compound; space group; system; theory; remark; result; measured
LiPd2Cu; P4/mmm; -; r²SCAN; -; "energy relative to competing phases -20 meV/atom; total density of states (TDOS) at EF 0.28 per eV per atom"; -
SrTa2Cl12; I-42d; -; HSE06; -; calculated bandgap energy 4.03 eV; -
Tl3BO3; P63/m; -; r²SCAN+rVV10; -; "mass density 8.26 g/cm^3; energy relative to competing phases -38 meV/atom; E_coh 4.59 eV atom⁻¹"; -
CsBaSb; P63/mmc; -; r²SCAN+rVV10; -; calculated smallest valence-to-conduction band separation at the same k-point 0.97 eV; -
ordered GaBr1.5Cl0.5; Cm; -; r²SCAN+D4; -; formation energy per atom -0.95 eV atom⁻¹; -
Li4PCl; I4_1/a; -; r²SCAN+rVV10; -; cell volume per atom 17.5 Å3/atom; -
YPd2Zn3; P6/mmm; -; r²SCAN; -; "maximum zone-center phonon frequency without the nonanalytic correction 249 1/cm; lowest optical phonon frequency 78 1/cm; frequency of Y vibrating in phase with its periodic images 117 1/cm"; -
PbI2; P4/nmm; -; HSE06; -; calculated smallest valence-to-conduction band separation at the same k-point 2.44 eV; PbI2 (P-3m1): band gap = 2.55 eV (a direct gap, at about 4 K, from the exciton series)
TlBa2TaO6; C2/m; -; r²SCAN; -; "mass density 8.40 g/cm^3; energy relative to competing phases -38 meV/atom; E_coh 5.79 eV atom⁻¹"; -
Ca3AsH3; Pm-3m; -; r²SCAN; -; calculated smallest valence-to-conduction band separation at the same k-point 3.24 eV; -
LiPF6; R-3; -; r²SCAN+rVV10; -; energy relative to competing phases 45 meV/atom; -
PdZr2SeS3; Pm; -; r²SCAN; -; "minimum directional electron effective mass 0.35 m₀; maximum directional electron effective mass 1.20 m₀; m*_DOS,e 0.53 m₀; energy of the next band above the CBM at the same k-point, relative to the CBM 0.52 eV; minimum energy separation to the next conduction band for states near the CBM 0.43 eV; lowest hole effective mass in any crystal direction 0.40 m₀"; -
BaCuBr3; Cc; -; r²SCAN+rVV10; -; "maximum electromechanical coupling coefficient k_t² 1.2 %; maximum longitudinal piezoelectric strain coefficient 5.6 pC/N; piezoelectric coefficient e33 along the direction of its maximum 0.18 C m⁻²; maximum longitudinal piezoelectric voltage coefficient 82.4 mV m/N; hydrostatic piezoelectric coefficient dh 4.1 pC/N; largest shear piezoelectric strain constant 13.9 pC/N"; -
Sc2TcBe; Fm-3m; -; r²SCAN; -; "mass density 4.96 g/cm^3; energy relative to competing phases 112 meV/atom; E_coh 4.66 eV atom⁻¹; total density of states (TDOS) at EF 0.79 per eV per atom"; -
BaSnH; P21/m; gap: G0W0, wavelength: 1064, thickness: 500; r²SCAN; -; calculated Kane energy EP of the lowest direct interband transition 0.02 eV; -
Ba3Pt2Sb2; R-3m; -; r²SCAN+rVV10; -; "mass density 6.76 g/cm^3; energy relative to competing phases 119 meV/atom; E_coh 4.50 eV atom⁻¹; total density of states (TDOS) at EF 0.47 per eV per atom"; -
Cd2TeI2; I-4m2; -; r²SCAN+rVV10, averaged at 300 K; -; average effective mass of holes 0.84 m₀; -
CaPbCl4; P4/mmm; -; r²SCAN+rVV10; -; cell volume per atom 26.4 Å3/atom; -
Cs2Pb2Si4O11; C2/m; -; r²SCAN; -; formation energy per atom -2.53 eV atom⁻¹; -
Pb2LuSbO6; C2/m; -; r²SCAN; -; cell volume per atom 14.0 Å3/atom; -
Bi2TeF4; R3m; -; rev-vdW-DF2; -; calculated bandgap energy 1.50 eV; -
Ag6SbAsS6; R3; -; r²SCAN; -; cell volume per atom 22.3 Å3/atom; -
Tl3Bi2I9; P-3m1; -; r²SCAN+rVV10; -; formation energy per atom -0.51 eV atom⁻¹; -
BaPd3P; P4/nmm; -; r²SCAN, for the best-conducting or the mean polarisation; above a zero of ε1 at 0.92 eV that is too damped to count; first plasmon energy Ep (best-conducting or mean polarisation) 11.83 eV; -
Ba2ScHO3; I4mm; -; DD-r²SCANH with spin-orbit coupling; -; calculated bandgap energy 5.91 eV; -
CsLiCd2Bi2; P-3m1; -; r²SCAN; -; "mass density 6.55 g/cm^3; energy relative to competing phases 0 meV/atom; E_coh 1.89 eV atom⁻¹; total density of states (TDOS) at EF 0.06 per eV per atom"; -
Li2CrO3; Cmc2_1; -; r²SCAN+U; -; "mass density 2.98 g/cm^3; energy relative to competing phases 78 meV/atom"; -
vacancy-ordered double perovskite Cs2ZrCl6; -; -; r²SCAN+rVV10; -; formation energy per atom -2.40 eV atom⁻¹; formation enthalpy = -1992 kJ/mol (298 K)
TbSc4S5; I4/m; -; PBEsol; 4f levels left out; calculated bandgap energy 0.00 eV; -
Tl3OCl; R-3; -; HSE06; -; formation energy per atom -0.60 eV atom⁻¹; -
Mn2ZnAs2; P4_2/nmc; -; HSE06; -; calculated bandgap energy 1.30 eV; -
Pb2CdF6; P-3m1; -; HSE06; -; calculated bandgap energy 5.04 eV; -